Computed values

* PtNbSe4 (No. 10), on the lattice of ZrNbSe4: HSE06+D3(BJ) theoretical band gap 0.00 eV
* Ag2CdGeS4 (No. 82): HSE06 theoretical band gap 1.97 eV [measured: Ag2CdGeS4 (orthorhombic, Pna2_1, Pna21): band gap 2.32 eV]
* GaAl2P2As (No. 119), +4.5% uniaxial strain along [110]: M08-HX theoretical band gap 3.96 eV
* Ta2FeCoPd4 (No. 65): HSE06 theoretical band gap 0.00 eV
* Pb4S3Se (No. 12): B3PW91 theoretical band gap 1.07 eV
* RbCrS2 (No. 160), -2% biaxial strain in the (10-10) plane: HSE06 theoretical band gap 2.43 eV
* LuAlTa2O8 (No. 44): CAM-B3LYP theoretical band gap 7.61 eV
* RbK2ReO4 (I-4), -1.6% biaxial strain in the (001) plane: r²SCAN theoretical band gap 2.46 eV
* Ag2ZnF4 (No. 82): HISS+SOC theoretical band gap 4.11 eV
* SrCuPtSn2 (No. 119): HSE06 theoretical band gap 0.00 eV
* Cs2MgH4 (No. 139), +1.6% uniaxial strain along [100]: HSE06 theoretical band gap 3.93 eV
* ilmenite-type CdSnO3: HSE06 theoretical band gap 2.75 eV [measured: band gap 3.07 eV (ilmenite)]
* Mg3ZnZr4Bi4 (No. 107): BEEF-vdW theoretical band gap 0.00 eV
* NaScTe2 (P-3m1): HSE12s theoretical band gap 1.53 eV [measured: NaScTe2 (R-3m): band gap 1.2 eV (powder, optical absorption)]
* GeO2 (No. 33), -1% uniaxial strain along [100]: PBEsol theoretical band gap 3.61 eV [measured: unstrained GeO2 (rutile, P42/mnm): band gap 4.6 eV (single crystal, spectroscopic ellipsometry)]
* Ni3PtAl8 (No. 221): BEEF-vdW theoretical band gap 0.00 eV